Computed values

GW (G0W0@PBE) run on B3 AlP, under biaxial strain of +2.4% in the (001) plane finished: computed smallest direct gap = 3.845 eV [experiment: unstrained AlP (zincblende, F-43m): smallest direct gap 3.62 eV (300 K, excitonic gap, photoluminescence)]
HSE06@PBE run on Ca1 Mg2 Sb2 (space group P-3m1, #164), under 2 GPa finished: computed smallest direct gap = 2.020 eV
r²SCAN run on rutile-type MgH₂, shear strain of +6.75% between the [001] and [100] directions finished: computed smallest direct gap = 5.042 eV
GW (G0W0@PBE) run on BN (space group F-43m), +1% biaxial strain in the (001) plane finished: computed smallest direct gap = 10.80 eV [experiment: BN (hexagonal (layered), P63/mmc): smallest direct gap 6.42 eV (film, 300 K, photocurrent excitation spectroscopy)]
GFN1-xTB (tight binding) run on wurtzite BP, under 1.5 GPa finished: computed smallest direct gap = 2.616 eV [experiment: BP (F-43m): smallest direct gap 4.25 eV (film, photo- and electroreflectance)]
PBE0@PBE run on 2H-LiNbS₂, under 3 GPa finished: computed smallest direct gap = 2.788 eV
PBE0@PBE run on zinc blende InP (space group F-43m, #216), under biaxial strain of +2% in the (110) plane finished: computed smallest direct gap = 1.645 eV [experiment: unstrained InP (zincblende, F-43m): band gap 1.34 eV (300 K)]
PBEsol run on α-BeSO₄ finished: computed smallest direct gap = 7.160 eV
HSE06@PBE run on beta-cristobalite SiO2 (space group I-42d), +1% biaxial strain in the (001) plane finished: computed smallest direct gap = 7.572 eV [experiment: unstrained SiO2 (P42/mnm): optical gap 8.75 eV (single crystal, 290 K, optical absorption threshold)]
WC run on zinc-blende GaP (space group F-43m) finished: computed smallest direct gap = 1.634 eV [experiment: smallest direct gap 2.9 eV (0 K)]
HSE06@PBE run on cubic SrF₂, +1.5% biaxial (110) strain at constant perpendicular cell length finished: computed smallest direct gap = 8.999 eV
MS2 run on rock salt CaSe (space group Fm-3m, #225), under 2 GPa finished: computed smallest direct gap = 3.402 eV [experiment: CaSe (Fm-3m) at ambient pressure: smallest direct gap 4.9 eV]